Calculated properties

As measured, undoped Cd0.5Zn0.5Se (alloy, F-43m) has a band gap of 2.1 eV (experimental value quoted from Adachi's 2009 compilation). With HSE06@PBE, we obtain for neutral Zn on the Cd site (Zn<sub>Cd</sub>) in ordered Cd<sub>0.5</sub>Zn<sub>0.5</sub>Se in P-4m2 (32-atom supercell) a calculated maximum bandgap in the neighbourhood of the Fermi energy of 1.746 eV and a calculated occupied-unoccupied gap of 1.746 eV. With BLYP, we obtain for a neutral Hf vacancy (V<sub>Hf</sub>) in ordered Ba<sub>0.5</sub>Sr<sub>0.5</sub>HfO<sub>3</sub> in Cmmm (30-atom supercell) a calculated maximum bandgap in the neighbourhood of the Fermi energy of 3.461 eV and a calculated occupied-unoccupied gap of 0.000 eV. Calculations on Si<sub>3</sub>CO<sub>8</sub> in C2 with HSEsol yield a calculated maximum bandgap in the neighbourhood of the Fermi energy of 7.756 eV and a calculated occupied-unoccupied gap of 7.756 eV. Calculations on a neutral Sc vacancy (site 2 of 2) in ScInN2 in C2/m (24-atom cell) with WC yield a calculated maximum bandgap in the neighbourhood of the Fermi energy of 1.229 eV and a calculated occupied-unoccupied gap of 0.000 eV. With HSE06 hybrid DFT, we obtain for Se-site P (P<sub>Se</sub>) (site 2 of 2) in Zn<sub>3</sub>S<sub>2</sub>Se in Cm (1 in every 6 substituted) a calculated maximum bandgap in the neighbourhood of the Fermi energy of 1.975 eV, a calculated occupied-unoccupied gap of 0.339 eV, a net spin magnetic moment per cell of 1 μ_B and a largest local spin magnetic moment μ<sub>spin</sub> of 0.209 μ_B. Calculations on a neutral Mg vacancy (V<sub>Mg</sub>) (site 2 of 3) in Mg<sub>6</sub>ZnO<sub>7</sub> in C2/m (42-atom supercell) with HSE06 hybrid DFT yield a calculated maximum bandgap in the neighbourhood of the Fermi energy of 4.924 eV, a calculated occupied-unoccupied gap of 0.000 eV, a net spin magnetic moment per cell of 2 μ_B and a largest local spin magnetic moment μ<sub>spin</sub> of 0.374 μ_B. Calculations on ordered Hf<sub>0.25</sub>Zr<sub>0.75</sub>O<sub>2</sub> in Pmm2 with HSE06@PBE yield a calculated maximum bandgap in the neighbourhood of the Fermi energy of 6.170 eV and a calculated occupied-unoccupied gap of 6.170 eV. With HSE06 hybrid DFT, we obtain for a neutral Sn vacancy (V<sub>Sn</sub>) in a sheet of Sn<sub>2</sub>ZrPtS<sub>4</sub>Se<sub>4</sub> (36-atom supercell) a calculated maximum bandgap in the neighbourhood of the Fermi energy of 1.143 eV and a calculated occupied-unoccupied gap of 1.143 eV.